formula, space group, system, experiment, functional, cell volume per atom [Å³/atom]
NbO4Rb3, "I-42m, #121", (100) plane strained biaxially by +3%, -, SevenNet-l3i5+D3(BJ) (machine-learned potential), 24.7
LiAgCrO4, I-4, +3.6% uniaxial strain along [001], -, SG4, 14.5
AlC2STi4, "P-6m2, #187", -, -, r²SCAN, 13.2
AlCo2Fe, "Fm-3m, #225", -, -, EAM (force field), 12.2
CdHg2S5Zn2, "R3m, #160", -, -, Stillinger-Weber (force field), 22.8
Ag2CaGe2, "I4/mmm, #139", -, volume = 20.49 Å³/atom (diffraction), r²SCAN, 20.4
Pd2S6Sn, "C2/m, #12", -, -, rev-vdW-DF2, 19.4
Mn3CoGa4, P4/mmm, -, -, PBEsol, 12.5